Calculated properties

## MnSbS2Br in C2/m, monoclinic, -3% biaxial strain in the (001) plane
HSEsol results
theoretical energy band gap: 2.05 eV

## Zn2Si in Fm-3m, cubic
HSEsol results
theoretical energy band gap: 0.00 eV

## CdAlInS2Te2 in C2, monoclinic, on the lattice of CdAlGaS2Te2
r²SCAN results
theoretical energy band gap: 1.70 eV

## In3PAs2 in Imm2, orthorhombic
r²SCAN results
theoretical energy band gap: 0.37 eV
expt.: In3PAs2 (alloy, F-43m): band gap 0.7 eV (0 K, transmission edge and photoluminescence)

## cubic ScPb2TaO6 in Fm-3m, cubic
LDA results
theoretical energy band gap: 2.52 eV

## InGeTe3 in R-3, rhombohedral, -4.5% biaxial strain in the (0001) plane, other dimensions held
PBEsol0 results
remark: doubtful
theoretical energy band gap: 1.21 eV

## LiAuSe in Cmcm, orthorhombic
HSEsol results
theoretical energy band gap: 1.63 eV

## Ti2Cu3 in I4/mmm, tetragonal, +1% biaxial strain in the (001) plane
HISS results
theoretical energy band gap: 0.00 eV

## CeGa in Cmcm, orthorhombic, +2% biaxial strain in the (001) plane, other dimensions held
rMS-RPBEl results
theoretical energy band gap: 0.00 eV

## Ba2CdIn7 in P-4m2, tetragonal
mBEEF results
theoretical energy band gap: 0.00 eV

## Au2Pb3 in P63/mmc
AM05 results
theoretical energy band gap: 0.00 eV

## Sn3S in P6_322, hexagonal
HSE06 results
theoretical energy band gap: 0.00 eV

## TaNbO5 in Immm, orthorhombic
GGA-PBEsol results
theoretical energy band gap: 1.79 eV

## FeSbO4 in I4_1/a, tetragonal, at 6 GPa
GGA-PBEsol results
theoretical energy band gap: 0.00 eV

## Hf2Zr2NbS10 in P3m1, at 0.5 GPa
OFR2 results
theoretical energy band gap: 0.00 eV

## Sn2SiGe2 in R3m, rhombohedral
OFR2 results
theoretical energy band gap: 0.00 eV